Within revPBE, potassium hexaboride (KB$_6$) [Pm$\bar{3}$m] is found to have an E$_f$ of 0.0 eV/atom.
Measurements on LiCaAlF6 (P-31c) find a = 5, c = 9.65 Å (single crystal). colquiriite LiCAF was studied in vdW-DF2, where its cell length a equals 5.092 Å and its lattice parameter c equals 9.764 Å.
Experiment gives GaSb (F-43m) a formation enthalpy of -43.9 kJ/mol, or -0.227 eV/atom (zincblende, 300 K). zinc-blende gallium antimonide was studied in optB86b-vdW, where its E$_f$ equals -0.1 eV/atom.
SrIn$_2$As$_2$ [P6$_3$/mmc] was studied in vdW-DF-cx, where its volume equals 28 Å^3/atom.
As measured, KHF2 (I4/mcm) has a = 5.67, c = 6.81 Å (tetragonal). Within HSEsol, alpha-KHF2 [I4/mcm] is found to have a cell length a of 5.595 Å and a lattice parameter c of 6.719 Å.
In experiments on MgWO4 (P2/c), the bulk modulus is 160 GPa (wolframite, powder, high-pressure x-ray diffraction). huanzalaite (magnesium tungstate) was studied in HSE06+D3, where its bulk modulus B equals 158 GPa.
In experiments on MnPS3 (C2/m), a = 6.077, b = 10.55, c = 6.805 Å (monoclinic layered, powder XRD, on the paper's own axes). Within revTPSS, manganese phosphorus trisulfide (MnPS$_3$) [C2/m] (remark: it relaxed far from the starting structure) is found to have a cell length a of 6.026 Å, a b of 10.437 Å, a lattice parameter c of 8.403 Å and a unit-cell angle β of 105.39 deg.
As measured, PtTe (R-3m) has a volume of 22.65 Å³/atom (diffraction). Within r2SCAN+D3, PtTe [R-3m] is found to have a volume of 23 Å^3/atom.
Cu3Au-type PdAu$_3$ was studied in HSEsol, where its cell length a equals 4.024 Å.
Within vdW-DF3-opt2, zirconium germanate (ZrGeO$_4$) [I4$_1$/a] is found to have an E$_f$ of -2.8 eV/atom.
In experiments on NbMn2 (P63/mmc), a = 4.86, c = 7.96 Å (MgZn2 type (C14)). Within revPBE+D3, NbMn$_2$ [P6$_3$/mmc] is found to have a cell length a of 4.755 Å and a lattice parameter c of 7.814 Å.
Sc$_2$Co [I4/mcm] was studied in vdW-DF2, where its spin moment at the Sc site equals 0.00 μ_B and its spin moment at the Co site equals 0.00 μ_B.
Experiment gives Zn2Mo3O8 (P63mc) a band gap of 1.75 eV (polar hexagonal A2Mo3O8 (kamiokite type), single crystal, optical transmittance). Within optB88-vdW, Zn$_2$Mo$_3$O$_8$ [P6$_3$mc] is found to have a calculated bandgap energy of 1.6 eV.
Within r2SCAN0, B20 RuGe [P2$_1$3] is found to have a volume of 14 Å^3/atom.
In experiments on CaWO4 (I41/a), the shear modulus is 37 GPa, the Young's modulus is 96 GPa, the Poisson's ratio is 0.31 (tetragonal, 293 K, Hill average of measured adiabatic single-crystal elastic constants), the C11 is 143.9 GPa (300 K, ultrasound velocities), the C12 is 65.2 GPa (1.5 K, ultrasound velocities) and the C13 is 41 GPa (scheelite, single crystal, 298 K). CaWO4 [I41/a] was studied in HSE06+D3, where its isotropic shear modulus equals 38.0 GPa, its isotropic Young's modulus equals 99.5 GPa, its isotropic transverse contraction ratio equals 0.308, its elastic modulus C$_{11}$ equals 159 GPa, its elastic modulus C$_{12}$ equals 71.2 GPa and its elastic modulus C$_{13}$ equals 46.8 GPa.
Measurements on NdVO4 (I41/amd) find a highest zone-centre phonon of 871 cm⁻¹ (zircon, single crystal, 298 K, A1g, highest Raman-active mode). NdVO4 [I41/amd] was studied in rVV10 (remark: without LO-TO splitting), where its highest Γ-point phonon frequency equals 859 1/cm.
Within revPBE, manganese metasilicate clinopyroxene is found to have a spin moment at the Mn site of 3.85 μ_B.
Measurements on Tl2S (R3) find a volume of 28.71 Å³/atom (diffraction). carlinite (thallium(I) sulfide) was studied in vdW-DF3-opt2, where its volume equals 30 Å^3/atom.
Experiment gives NaNO2 (Imm2) a volume of 13.83 Å³/atom (diffraction). sodium nitrite (NaNO$_2$) [Imm2] was studied in r²SCAN, where its volume equals 13 Å^3/atom.
Measurements on PbBr2 (Pnma) find a band gap of 4.23 eV (from exciton spectrum). Within LAK, orthorhombic lead bromide (based on the r²SCAN-rVV10 crystal structure) is found to have a calculated direct band gap of 3.93 eV.
Measurements on YNiC2 (Cm) find a Debye temperature of 620 K (polycrystal, calorimetric, relaxation calorimetry). YNiC$_2$ [Amm2] was studied in r²SCAN, where its speed of sound for longitudinal waves equals 7.20 km/s, its transverse sound velocity equals 4.21 km/s and its Debye temperature (Θ$_D$) equals 600 K.
barium zinc fluoride (BaZnF$_4$) [Cmc2$_1$] was studied in PBE0, where its bulk modulus B equals 61 GPa.
Within HSE06+D3, CsCdAuS$_2$ [Cmme] is found to have an E$_f$ of -0.8 eV/atom.
In the lab, Na2CdGe2S6 (Cc) shows a volume of 23.93 Å³/atom (293 K, diffraction). Na2CdGe2S6 [Cc] was studied in PBE, where its volume equals 25 Å^3/atom.